Calculated properties

Task: estimate the HSE06 result for NaBePO4 (space group Cm).
Answer: calculated minimum direct energy gap 6.87 eV, theoretical density 2.61 g/cm^3 and energy relative to competing phases 23 meV/atom
Measurements on NaBePO4 (beryllonite, P21/c) find a density of 2.84 g/cm³ (single crystal, pure material).

Q: What does r2SCANh give for barium mercury oxide (BaHgO2) (space group No. 12)?
A: The calculated band gap is 3.79 eV.

Q: What does r2SCAN give for barium magnesium osmium oxide (Ba2MgOsO6) (space group No. 225)?
A: The ΔE for O2 release is 5.08 eV per molecule and the relative mass loss Δm/m_0 for the first O2 release step is 8.2 %.

Q: What does r2SCAN give for vanadium cobalt silicide (V4Co11Si5) (space group No. 87)?
A: The maximum atomic magnetic moment μ_max is 1.71 Bohr magnetons, the μ_0M is 0.79 T, the abs(P(E_F)) is 100 % and the energetic preference for ferromagnetism over the lowest-lying alternative ordering is 71 meV per magnetic atom.

Q: What does DD-RSH-CAM with spin-orbit coupling give for cesium strontium bromide (CsSr2Br5) (space group No. 140)?
A: The calculated DD-RSH-CAM minimum direct gap minus fundamental gap is 0.00 eV.

Task: estimate the PBE result for iron tetrafluoride (FeF4) (space group No. 109).
Answer: V/N 13.4 Å3/atom

Task: estimate the r2SCAN+rVV10 result for iron(III) iodide (FeI3) (space group No. 12).
Answer: maximum atomic magnetic moment μ_max 3.61 Bohr magnetons, μ_0M 0.00 T and energetic preference for ferromagnetism over the lowest-lying alternative ordering -105.1 meV per magnetic atom

Task: estimate the r2SCAN+U result for rubidium tetrafluoromanganate(II) (Rb2MnF4) (space group No. 121).
Answer: V/N 27.0 Å3/atom

Q: What does r2SCAN+rVV10 give for potassium scandium niobium oxide (K3Sc4NbO10) (space group No. 1)?
A: The elastic shear modulus is 38.5 GPa and the Young's modulus is 99.9 GPa.

Task: estimate the HSE06 result for MgO6Pb2Te (space group No. 12).
Answer: calculated band gap 4.02 eV

Q: What does r2SCANh give for spinel zinc gallate?
A: The formation enthalpy is -2.04 eV atom⁻¹.

Q: What does r2SCAN give for protactinium rhodium boride (PaRh3B) (space group No. 221)?
A: The theoretical density is 12.23 g/cm^3, the crystal binding energy relative to isolated atoms is 6.51 eV atom⁻¹ and the density of states at the Fermi level is 1.168 per eV per atom.

Task: estimate the r2SCAN result for Hg4Mg2Si3Te11 (space group No. 1).
Answer: V/N 34.2 Å3/atom

Task: estimate the r2SCAN result for Pt2PbBi (space group P-6m2).
Answer: V/N 22.7 Å3/atom

Q: What does rev-vdW-DF2 give for defect chalcopyrite CdGa2Te4 (space group I-4)?
A: The V/N is 32.4 Å3/atom.
Experimentally, it has a volume of 31.32 Å³/atom (diffraction).

Task: estimate the r2SCAN result for paraelectric barium aluminate.
Answer: theoretical density 4.06 g/cm^3 and crystal binding energy relative to isolated atoms 6.26 eV atom⁻¹
In the lab, BaAl2O4 (P63) shows a density of 3.99 g/cm³.

Task: estimate the HSE06 result for Sr2SnI6 (space group P-3m1).
Answer: calculated minimum direct energy gap 2.58 eV

Task: estimate the r2SCANh result for sodium lithium aluminum phosphide (NaLi2AlP2) (space group No. 122).
Answer: V/N 17.9 Å3/atom

Q: What does HSE06 give for Cs2Rb3NaSe3 (space group Amm2)?
A: The calculated band gap is 2.61 eV.

Task: estimate the PBE0 result for GdScWO6 (space group P321).
Answer: V/N 12.8 Å3/atom

Task: estimate the r2SCAN result for manganese nickel hydride (MnNi3H) (space group No. 194).
Answer: V/N 9.4 Å3/atom

Q: What does HSE06 give for Na2Li3(N3)5 (space group P-1)?
A: The calculated band gap is 5.12 eV.

Task: estimate the r2SCAN result for cobalt(II) sulfide (CoS) (space group No. 216).
Answer: V/N 17.7 Å3/atom
Experimentally, CoS (P63/mmc) has a volume of 12.66 Å³/atom (diffraction).

Task: estimate the r2SCAN+rVV10 result for cesium rubidium bromide (CsRbBr2) (space group No. 123).
Answer: calculated band gap 5.09 eV

Task: estimate the r2SCAN+rVV10 result for rubidium bismuth bromide (Rb3Bi2Br9) (space group No. 1).
Answer: total magnetic moment per atom 0.00 μB per atom

Task: estimate the r2SCAN result for intermetallic Y2Al (space group No. 62).
Answer: theoretical density 4.24 g/cm^3, energy relative to competing phases -2 meV/atom, crystal binding energy relative to isolated atoms 4.28 eV atom⁻¹ and density of states at the Fermi level 0.78 per eV per atom
When it is measured, the density is 4.344 g/cm³ (X-ray density).

Q: What does PBE give for Nb3Sb2Te5 (space group No. 217)?
A: The calculated band gap is 0.84 eV.

Task: estimate the PBE result for vanadium gallium germanide (V5Ga2Ge) (space group No. 140) (spin polarization neglected).
Answer: theoretical density 6.92 g/cm^3, crystal binding energy relative to isolated atoms 4.72 eV atom⁻¹ and density of states at the Fermi level 0.91 per eV per atom

Task: estimate the r2SCAN+rVV10 result for rubidium barium tantalum oxide (RbBa2Ta3O10) (space group No. 123).
Answer: total magnetic moment per atom 0.00 μB per atom

Q: What does r2SCAN give for strontium iron phosphide (SrFeP) (space group No. 194)?
A: The total magnetic moment per atom is 0.00 μB per atom.

Task: estimate the r2SCAN result for gold tin arsenide (AuSn2As2) (space group No. 166).
Answer: formation enthalpy 0.10 eV atom⁻¹

Q: What does r2SCAN give for BeB11C3 (space group Cm)?
A: The theoretical density is 2.42 g/cm^3, the crystal binding energy relative to isolated atoms is 6.31 eV atom⁻¹ and the density of states at the Fermi level is 0.21 per eV per atom.